First-principles data

compound	measured	functional	compression modulus [GPa]
α-germanium monotelluride	bulk modulus = 35 GPa (synchrotron powder XRD in a diamond anvil cell)	rVV10, Reuss's bound, as under hydrostatic pressure	32